In experiments on C3H9F5OSiTe (P21/c), the volume is 11.71 Å³/atom (100 K, diffraction). With r2SCAN+rVV10, we obtain for C3H9F5OSiTe (P2_1/c) an average volume per atom of 10.9 A^3/atom.
With r2SCAN, we obtain for AgMg5Rh (P4/mmm) a bulk modulus K of 60 GPa.
Calculations on C6H24Br2N4O2 (P2_1/c) with r2SCAN+rVV10 yield a principal EFG component Vzz at the O site of -12.9 ×10²¹ V/m², a ηQ(O) of 0.86, a magnitude of CQ(O) of 7.97 MHz, a position of the highest-frequency peak in the oxygen NQR spectrum of 2.16 MHz, a principal EFG component Vzz at the Br site of -5.29 ×10²¹ V/m² and a ηQ(Br) of 0.66.
Calculations on Br5Cl2K3Mn2 (I4/mmm) with r2SCAN+U+rVV10 yield a me* (∥ ab) of 0.35 m_e and an electron mass parallel to the c-axis of 1.8 m_e.
Calculations on F6LiPbTi (Cc) with r2SCAN+U yield an electron effective mass me* at 9° to [101] of 8.6 m_e, an electron m* (∥ b) of 25 m_e and an electron effective mass me* at 28° to [10−1] of 38 m_e.
With r2SCAN+U, we obtain for C16H12K2N4O22U (P-1) a shear elastic modulus of 8.8 GPa, a modulus of elasticity in tension of 22.6 GPa, a Poisson's ratio of 0.29, a ρ of 2.36 g cm⁻³, a bulk modulus B of 12.2 GPa and a universal elastic anisotropy index of 6.8.
With r2SCAN+U, we obtain for Cr2O24P6SbTi3 (P1) a NN P–O separation of 1.50 Å, a NN Ti–O separation of 1.84 Å, a NN Cr–O separation of 2.03 Å and a NN Sb–O separation of 2.06 Å.
Calculations on Au6Zn5 (Immm) with r2SCAN yield a reflectivity (450 nm) of 67 %, a reflectivity (550 nm) of 76 %, a reflectivity (633 nm) of 85 % and a reflectivity (650 nm) of 86 %.